Simulation summary

intermetallic Mg2ScAl (No. 139) | DFT-PBEsol | theoretical VBM–CBM gap: 0.00 eV
intermetallic Y2CoIr2Au (No. 12) | HISS | theoretical VBM–CBM gap: 0.00 eV
ordered Cd0.25Zn0.75O (No. 8) | GW (G0W0 from PBE) | theoretical VBM–CBM gap: 1.13 eV; vs experimental value: Cd0.25Zn0.75O (alloy, P63mc): band gap 2.46 eV (film, near-band-edge luminescence)
MoMnAs (molybdenum manganese arsenide) (No. 131) | HISS | theoretical VBM–CBM gap: 0.00 eV
MoAu5 (P2/m), +0.8% biaxial strain in the (001) plane | hybrid DFT (HSE06) | theoretical VBM–CBM gap: 0.00 eV
FeTi2Si2 (iron titanium silicide) (No. 71), +3% shear, axes [001] and [010] | hybrid DFT (HSE06) | theoretical VBM–CBM gap: 0.00 eV
intermetallic La5Ag4Al (No. 123) | hybrid DFT (HSE06) | theoretical VBM–CBM gap: 0.00 eV
BaCaMnO4 (I4mm), +0.5% uniaxial strain along [001] | hybrid DFT (HSE06) | theoretical VBM–CBM gap: 2.15 eV
Li2AgAuAs4 (lithium silver gold arsenide) (No. 1), keeping the Li2AgAuP4 lattice | hybrid DFT (HSE06) | theoretical VBM–CBM gap: 0.61 eV
α-PbO2-type tin dioxide, under uniaxial strain of +2.4% in the [001] direction, other dimensions fixed | vdW-DF-C09 | theoretical VBM–CBM gap: 0.81 eV; vs experimental value: SnO2 (Pbcn): band gap 3.74 eV (film, optical transmission)
AlGa7Se5S3 (No. 156), +2.25% (0001) biaxial strain | DFT (LDA) | theoretical VBM–CBM gap: 0.61 eV
LiO3 (lithium ozonide) (No. 44) | MS0 | theoretical VBM–CBM gap: 0.00 eV
BiSbSeTe2 (No. 5), pressurized to 3 GPa | optB88-vdW | theoretical VBM–CBM gap: 0.00 eV
Ca2PdCuP2 (P-6m2), +1% biaxial strain in the (0001) plane | hybrid DFT (HSE06) | theoretical VBM–CBM gap: 0.00 eV
intermetallic Ag5Ga3 (No. 12) | HSE03 | theoretical VBM–CBM gap: 0.00 eV
Ag2GeS2Te (No. 44), +1.5% shear, axes [001] and [100] | hybrid DFT (HSE06) | theoretical VBM–CBM gap: 1.05 eV
AuAgK2Rb2P2 (No. 6) | WC | theoretical VBM–CBM gap: 1.01 eV
ordered Sn0.5Si0.5N (No. 46), pressurized to 10 GPa | hybrid DFT (HSE06) | theoretical VBM–CBM gap: 0.64 eV
PbFeTeO6 (No. 163) | hybrid DFT (HSE06) | theoretical VBM–CBM gap: 2.03 eV
intermetallic LiNbCoAl (No. 216) | hybrid DFT (HSE06) | theoretical VBM–CBM gap: 0.98 eV
S (sulfur) (No. 15) | TPSSh | theoretical VBM–CBM gap: 2.98 eV; vs experimental value: S (native sulfur, Fddd): band gap 2.6 eV (approximate)
CB4Cl6O (No. 160), pressurized to 1 GPa | HSE06+D3 | theoretical VBM–CBM gap: 5.34 eV
NbMo3C4 (niobium molybdenum carbide) (No. 42) | hybrid DFT (HSE06) | theoretical VBM–CBM gap: 0.00 eV
TlAgCdS2 (thallium silver cadmium sulfide) (No. 13) | hybrid DFT (HSE06) | theoretical VBM–CBM gap: 1.64 eV
Pt3Cu4 (R3m), at 6 GPa | LDA (VWN) | theoretical VBM–CBM gap: 0.00 eV
BaMg2Ge2 (I4/mmm) | hybrid DFT (HSE06) | theoretical VBM–CBM gap: 0.00 eV
intermetallic Ir2Ni (No. 63) | hybrid DFT (HSE06) | theoretical VBM–CBM gap: 0.00 eV
alpha-Zn3P2 (P42/nmc), -2% biaxial strain in the (001) plane | DFT-PBEsol | theoretical VBM–CBM gap: 0.18 eV; vs experimental value: unstrained Zn3P2 (tetragonal, P42/nmc): band gap 1.5 eV (direct)
Zn5Pb3S6Te2 (No. 156), keeping the Cd3Zn5S6Te2 lattice | rev-vdW-DF2 | theoretical VBM–CBM gap: 0.65 eV
GeH3BrClF (No. 62) | HSE06+D3(BJ) | theoretical VBM–CBM gap: 4.03 eV
AuYO2 (gold yttrium oxide) (No. 12), keeping the AuBiO2 lattice | hybrid DFT (HSE06) | theoretical VBM–CBM gap: 3.50 eV
hexagonal Laves phase Co3Mn2Ge, -0.5% (11-20) biaxial strain | DFT-PBEsol | theoretical VBM–CBM gap: 0.00 eV